When δ-AuSn (P6$_3$/mmc, no. 194) (under uniaxial strain of +0.5% in the [0001] direction) is calculated with DFT-PBEsol (remark: without LO-TO splitting), the top zone-centre optical mode is 159 cm⁻¹.

As measured, MoSe2 (monolayer, P63/mmc) has a highest zone-centre phonon of 355.1 cm⁻¹ (monolayer, 4 K, near-resonant Raman). When 3R-MoSe$_2$ (R3m, no. 160) is calculated with DFT (LDA) (remark: without LO-TO splitting), the top zone-centre optical mode is 353 cm⁻¹.

We ran HSE06+D3(BJ) on trigonal TiPtS$_3$Te (P3m1, no. 156) (remark: without LO-TO splitting) and found that its top zone-centre optical mode is 369 cm⁻¹.

We ran DFT-PBEsol on orthorhombic Cd$_2$Zn$_2$S$_3$Se (Cmm2, no. 35) (under uniaxial strain of +3.6% in the [010] direction) (remark: without LO-TO splitting) and found that its top zone-centre optical mode is 289 cm⁻¹.

When Ti7Mo (P4/mmm) is calculated with DFT-PBEsol (remark: without LO-TO splitting), the top zone-centre optical mode is 249 cm⁻¹.

When hexagonal SrIr$_3$B$_2$ (P6/mmm, no. 191) is calculated with MACE-MPA-0 (machine-learned potential) (remark: without LO-TO splitting), the top zone-centre optical mode is 590 cm⁻¹.

We ran DFT-r2SCAN on trigonal BaSrCa$_2$O$_2$Te$_2$ (P3m1, no. 156) ((0001) biaxial strain, ε = +1.2%) (remark: without LO-TO splitting) and found that its top zone-centre optical mode is 553 cm⁻¹.

When trigonal Sn$_3$Ge$_8$Pb (P3m1, no. 156) (under biaxial strain of -2.25% in the (11-20) plane, other dimensions fixed) is calculated with DFT-r2SCAN (remark: without LO-TO splitting), the top zone-centre optical mode is 280 cm⁻¹.